DFT (PBEsol) run on Al2MoTi3 in P4/mmm, tetragonal, under 2 GPa finished: electronic density of states near the Fermi level (within about 0.2 eV) = 0.650 states/eV per atom
DFT-LDA run on CoIrNi2Cu2 in C2/m finished: electronic density of states near the Fermi level (within about 0.2 eV) = 1.226 states/eV per atom, spin polarisation in the vicinity of the Fermi level = -45.17 %, maximum local spin moment = 1.600 μB
DFT (PBEsol) run on GaAgCuBO4 in I-4, tetragonal, using the NaAgGaBO4 cell parameters finished: electronic density of states near the Fermi level (within about 0.2 eV) = 0.541 states/eV per atom
DFT (PBEsol) run on PbRuBa2S6 in P4/mmm, tetragonal, under 2 GPa finished: electronic density of states near the Fermi level (within about 0.2 eV) = 0.554 states/eV per atom, maximum local spin moment = 1.703 μB
TPSS run on AuPd6Pt in P4/mmm, tetragonal finished: electronic density of states near the Fermi level (within about 0.2 eV) = 1.887 states/eV per atom
TASK run on alpha-tantalum hemicarbide, biaxially strained by +1.5% in the (11-20) plane finished: electronic density of states near the Fermi level (within about 0.2 eV) = 0.218 states/eV per atom
HSE06 hybrid DFT run on Sn4Cu2Ag in R-3m, rhombohedral finished: electronic density of states near the Fermi level (within about 0.2 eV) = 0.358 states/eV per atom
HSE06 hybrid DFT run on Ni2SrSi2 in I4/mmm, tetragonal finished: electronic density of states near the Fermi level (within about 0.2 eV) = 0.412 states/eV per atom
HSE06 hybrid DFT run on Au6TaMg in P4/mmm, tetragonal, biaxially strained by -2.4% in the (100) plane finished: electronic density of states near the Fermi level (within about 0.2 eV) = 0.460 states/eV per atom, energy difference ΔE with respect to the unstrained lattice = 1.785 meV/atom, average in-plane stress (tensile positive) = -1.133 GPa
DFT (PBEsol) run on Cu4ZrLi in F-43m, cubic finished: electronic density of states near the Fermi level (within about 0.2 eV) = 0.590 states/eV per atom
r2SCAN+rVV10 run on Au3V in Pm-3m, cubic finished: electronic density of states near the Fermi level (within about 0.2 eV) = 0.736 states/eV per atom, Fermi velocity averaged over the Fermi surface = 3.322 10⁵ m/s, spin polarisation in the vicinity of the Fermi level = 45.34 %, maximum local spin moment = 2.669 μB
HSE06 hybrid DFT run on IrCoMo4WTa in Pmm2, orthorhombic finished: electronic density of states near the Fermi level (within about 0.2 eV) = 0.648 states/eV per atom, spin polarisation in the vicinity of the Fermi level = -7.52 %, maximum local spin moment = 2.237 μB
r2SCAN meta-GGA run on Zr2HfN in Cmc2_1, orthorhombic, (010) biaxial strain, ε∥ = -4.5%, ε⊥ = 0 finished: electronic density of states near the Fermi level (within about 0.2 eV) = 0.608 states/eV per atom, energy difference ΔE with respect to the unstrained lattice = 83.26 meV/atom, average in-plane stress (tensile positive) = -17.99 GPa
PBEsol+SOC run on ScPt2Ga in P4/mmm finished: electronic density of states near the Fermi level (within about 0.2 eV) = 0.373 states/eV per atom
rev-vdW-DF2 run on 1T-titanium diselenide, +1.5% uniaxial deformation along [11-20] finished: electronic density of states near the Fermi level (within about 0.2 eV) = 0.333 states/eV per atom, Fermi velocity averaged over the Fermi surface = 3.624 10⁵ m/s, energy difference ΔE with respect to the unstrained lattice = 1.340 meV/atom, uniaxial stress σ (positive in tension) = 1.504 GPa
DFT (PBEsol) run on CoIn8 in P-62m, +1.5% biaxial strain in the (0001) plane finished: electronic density of states near the Fermi level (within about 0.2 eV) = 0.443 states/eV per atom, average in-plane stress (tensile positive) = 1.028 GPa
HSE06 hybrid DFT run on Y3C2 in R-3m, rhombohedral, using the Y3O2 cell parameters finished: electronic density of states near the Fermi level (within about 0.2 eV) = 0.301 states/eV per atom
HSE06 hybrid DFT run on Ti3Se in Cmcm, orthorhombic finished: electronic density of states near the Fermi level (within about 0.2 eV) = 0.379 states/eV per atom
r2SCAN meta-GGA run on Ga4AlNAs4 in R3m, rhombohedral finished: electronic density of states near the Fermi level (within about 0.2 eV) = 0.025 states/eV per atom
HSE12s run on AuInSb in F-43m, cubic finished: electronic density of states near the Fermi level (within about 0.2 eV) = 0.487 states/eV per atom, Fermi velocity averaged over the Fermi surface = 9.107 10⁵ m/s
optB88-vdW run on W5Al2 in R-3m, rhombohedral finished: electronic density of states near the Fermi level (within about 0.2 eV) = 0.767 states/eV per atom
DFT-LDA run on Ta2NbIr3Al3 in Amm2 finished: electronic density of states near the Fermi level (within about 0.2 eV) = 0.421 states/eV per atom
MS0 run on RuUSb2 in P4/nmm, tetragonal finished: electronic density of states near the Fermi level (within about 0.2 eV) = 0.897 states/eV per atom, spin polarisation in the vicinity of the Fermi level = 39.94 %, maximum local spin moment = 1.768 μB
DFT (PBEsol) run on MnLaSi in P4/nmm, tetragonal finished: electronic density of states near the Fermi level (within about 0.2 eV) = 0.807 states/eV per atom, spin polarisation in the vicinity of the Fermi level = -66.06 %, maximum local spin moment = 1.829 μB [lab value: ordered moment = 3.27 μB (for Mn, at 1.4 K, by neutron diffraction, on a polycrystal)]